Computed values

## wurtzite H4NF
DFT-LDA results
cell volume per atom: 9.4 Å^3/atom
lab value: volume = 10.17 Å³/atom (diffraction)

## hexagonal V2NSb (No. 194)
TPSS results
cell volume per atom: 13.3 Å^3/atom

## orthorhombic InAl2As3 (No. 31)
PET-OMAD-S (machine-learned potential) results
cell volume per atom: 24.5 Å^3/atom

## Ga4GeSb2Te (I-42m)
MACE-MPA-0 (machine-learned potential) results
cell volume per atom: 28.6 Å^3/atom

## tetragonal AgCd2AlTe4 (No. 121)
DFT-LDA results
cell volume per atom: 31.3 Å^3/atom

## trigonal TiZr2S3Se3 (No. 156)
HSE06+D3(BJ) results
cell volume per atom: 21.4 Å^3/atom

## tetragonal K2PtH4 (No. 139)
PET-MAD-S 1.6 (machine-learned potential) results
cell volume per atom: 18.1 Å^3/atom

## rhombohedral MgMn2Zn4O7 (No. 160)
r2SCAN meta-GGA results
remark: not the ground state
cell volume per atom: 12.2 Å^3/atom

## tetragonal CSi4 (No. 119)
DFT-LDA results
cell volume per atom: 15.4 Å^3/atom

## rhombohedral ordered Sr1.5Ca0.5NF (No. 166)
r2SCAN meta-GGA results
cell volume per atom: 18.1 Å^3/atom

## tetragonal ordered Ga2CS0.5Se0.5 (No. 82)
DFT (PBEsol) results
cell volume per atom: 16.2 Å^3/atom

## tetragonal Ag9Li (No. 123)
DFT (PBEsol) results
cell volume per atom: 16.4 Å^3/atom

## tetragonal CeCoGe3 (No. 107), +0.5% uniaxial strain along [100]
r²SCAN+SOC results
cell volume per atom: 17.9 Å^3/atom
lab value: unstrained CeCoGe3 (I4mm): volume = 18.34 Å³/atom (diffraction)

## isokite (CaMgPO4F)
MACE-MPA-0 (machine-learned potential) results
cell volume per atom: 11.9 Å^3/atom

## tetragonal AgCuAl2 (No. 119)
DFT-LDA results
cell volume per atom: 14.3 Å^3/atom

## trigonal ordered Ga0.25Al0.75N (No. 156), +2.4% uniaxial strain along [0001]
r2SCAN meta-GGA results
cell volume per atom: 10.8 Å^3/atom

## TiNbMoCu (F-43m)
r²SCAN+SOC results
cell volume per atom: 15.5 Å^3/atom

## monoclinic La2Fe2Al2C (No. 12)
SevenNet-l3i5 (machine-learned potential) results
cell volume per atom: 18.6 Å^3/atom

## tetragonal Zr2AuAg (No. 99)
DFT (PBEsol) results
cell volume per atom: 19.3 Å^3/atom

## tetragonal silver zinc tin sulfide (No. 121), +1.5% biaxial strain in the (001) plane
r2SCAN meta-GGA results
cell volume per atom: 23.2 Å^3/atom

## monoclinic AlCu (No. 11)
r²SCAN+SOC results
cell volume per atom: 13.3 Å^3/atom
lab value: AlCu (C2/m): volume = 14.03 Å³/atom (diffraction)

## monoclinic Ba2SrCu6Al3 (No. 12)
DFT (PBEsol) results
cell volume per atom: 21.7 Å^3/atom

## triclinic ordered MgSi0.75Ge0.25N2 (No. 1), +2.4% uniaxial strain along [010]
r2SCAN meta-GGA results
cell volume per atom: 11.0 Å^3/atom

## trigonal PdAuNiSn2 (No. 156)
BLYP results
cell volume per atom: 20.6 Å^3/atom

## rhombohedral Ge6SiC (No. 160)
r²SCAN+rVV10 results
cell volume per atom: 19.5 Å^3/atom

## trigonal CaMg5P4 (No. 164)
MS1 results
cell volume per atom: 20.6 Å^3/atom

## orthorhombic V5Ga (No. 65)
r2SCAN meta-GGA results
cell volume per atom: 13.4 Å^3/atom

## monoclinic Ta4NbW (No. 12), -1.6% biaxial strain in the (010) plane
r²SCAN+D3(BJ) results
cell volume per atom: 17.1 Å^3/atom

## tetragonal LaCo2Sn2B (No. 123)
r2SCAN meta-GGA results
cell volume per atom: 17.9 Å^3/atom

## cubic Al8As7N (No. 216)
PET-OMat-S (machine-learned potential) results
cell volume per atom: 21.5 Å^3/atom

## Hf2RuN3 (I4/mmm)
DFT (PBEsol) results
cell volume per atom: 11.0 Å^3/atom

## roquesite (copper indium sulfide), +3% biaxial strain in the (001) plane
N12-SX results
cell volume per atom: 21.8 Å^3/atom
lab value: unstrained CuInS2 (I-42d): volume = 21.04 Å³/atom (diffraction)